Simulation summary

r2SCAN gives Ge-IV (-3% biaxial strain parallel to (111), zero out-of-plane strain) a density of electronic states g(E) within roughly 0.2 eV on either side of the Fermi level of 0.153 states/eV per atom.
r2SCAN predicts that Ni4SiGe3 in Cm (-0.8% uniaxial strain along [100]) has a density of electronic states g(E) within roughly 0.2 eV on either side of the Fermi level of 0.344 states/eV per atom.
PBE predicts that Cd5HgTe6 in C2/m (at 1 GPa) has a volume per atom of 29.0 Å3/atom.
PBEsol+D3 gives InGaSeTe in R3m (+2.4% biaxial strain in the (0001) plane, other dimensions held) (remark: doubtful: the gap is so narrow that the bands may be crossed or inverted) a calculated E_g (direct) of 0.188 eV.
PBEsol gives shandite-type Ni3Sn2S2 in R-3m a volume per atom of 15.8 Å3/atom. Experiment gives it a volume of 16.19 Å³/atom (diffraction).
LDA predicts that a two-dimensional structure of ordered Sn0.5Ge0.5S (constrained to the SnGeSe2 lattice) has a calculated E_g (direct) of 1.590 eV.
EAM (force field) predicts that Fe2CoPd in P4/mmm has a volume per atom of 12.5 Å3/atom.
PBEsol predicts that Hf4Ti2C3N3 in Pm has a density of electronic states g(E) within roughly 0.4 eV on either side of the Fermi level of 0.270 states/eV per atom.
PBEsol gives LaBiAl2O6 in Fm-3m a Poisson's ratio ν_H in the Hill approximation of 0.237, a longitudinal wave speed c_L in a polycrystal of 7.017 km s⁻¹, a polycrystalline shear wave velocity of 4.120 km s⁻¹ and an elastic-constant Debye temperature T_D of 617.9 K.
revPBE gives a two-dimensional structure of WO2 an ionization potential (IP) of 6.25 eV.
PBE predicts that SrPbHfTiO6 in I-4 (+1% biaxial strain in the (100) plane) has a strain energy per atom of 1.931 meV per atom and an average of the two in-plane principal stresses (tension taken as positive) of 2.132 GPa.
EAM (force field) gives CoPdPt in I4mm a lowest optical-branch frequency at the BZ center (negative for an imaginary mode) of 108.6 cm^-1.